formula; symmetry; system; theory; result; experiment
GaAlN₂; No. 156; +2.4% biaxial strain in the (0001) plane; PBEsol; "lattice parameter a 3.224 angstrom; c lattice constant 5.036 angstrom; theoretical density 4.569 g cm⁻³; avg. NN distance rNN 1.928 angstrom; distance from gallium to the closest atom in its first coordination shell 1.962 angstrom; distance from Ga to its farthest first-shell neighbor 1.969 angstrom"; -
NbSiAs; No. 129; -1.2% biaxial strain in the (001) plane; PBEsol; "lattice parameter a 3.434 angstrom; c lattice constant 7.922 angstrom; theoretical density 6.966 g cm⁻³; avg. NN distance rNN 2.576 angstrom; distance from niobium to the closest atom in its first coordination shell 2.646 angstrom; distance from Nb to its farthest first-shell neighbor 2.820 angstrom"; unstrained NbSiAs (P4/nmm): a = 3.491, c = 7.899 Å
hexagonal TiB₂; -; -1.2% uniaxial strain along [1-100]; PBEsol; "lattice parameter a 2.991 angstrom; c lattice constant 3.193 angstrom; theoretical density 4.635 g cm⁻³; avg. NN distance rNN 1.932 angstrom; distance from titanium to the closest atom in its first coordination shell 2.346 angstrom; distance from Ti to its farthest first-shell neighbor 2.361 angstrom"; "unstrained TiB2 (AlB2 type, P6/mmm): a = 3.025, c = 3.233 Å; unstrained TiB2 (P6/mmm): density 4.45 g/cm³ (ceramic)"
KLiTe; P4/nmm; -; PBEsol; "lattice parameter a 4.775 angstrom; c lattice constant 7.646 angstrom; theoretical density 3.308 g cm⁻³; avg. NN distance rNN 3.060 angstrom; distance from lithium to the closest atom in its first coordination shell 2.837 angstrom; distance from Li to its farthest first-shell neighbor 2.837 angstrom"; a = 4.839 Å (Guinier X-ray powder diffraction)